Simulation summary

InGaS2 (space group R3m), on the lattice of InGaSe2 by PBE → calculated minimum direct band gap 0.485 eV
lithium metathioborate (space group R3m), at p = 8 GPa by PBE → calculated minimum direct band gap 1.453 eV
ordered Sc0.6Al0.2Ga0.2N (space group Imm2), under biaxial strain of +1.5% in the (010) plane by HSE06 → calculated minimum direct band gap 2.194 eV
ordered GaTe0.5Se0.5 (space group P-6m2), uniaxial strain ∥ [11-20]: -0.8% by PBE+D3(BJ) → calculated minimum direct band gap 0.255 eV; vs lab value: GaTe0.5Se0.5 (alloy, monoclinic, C2/m): band gap = 1.8 eV (nanostructure, photoluminescence)
wurtzite GaP (space group P63mc), +2% biaxial strain in the (10-10) plane by HSE06@PBE → calculated minimum direct band gap 2.098 eV; vs lab value: GaP (P63mc): band gap = 2.19 eV (nanostructure, film, 10 K, photoluminescence excitation)
ScSbI6 (space group R3) by PBE+D3(BJ) → calculated minimum direct band gap 2.143 eV
scandium orthoniobate (space group Pmn21) by HSE06 → calculated minimum direct band gap 3.902 eV; vs lab value: ScNbO4 (monoclinic wolframite-type, P2/c): band gap = 4.8 eV (powder, UV-vis diffuse reflectance)
cesium magnesium tribromide (space group P63/mmc), using the CsCdBr3 cell parameters by PBE → calculated minimum direct band gap 3.885 eV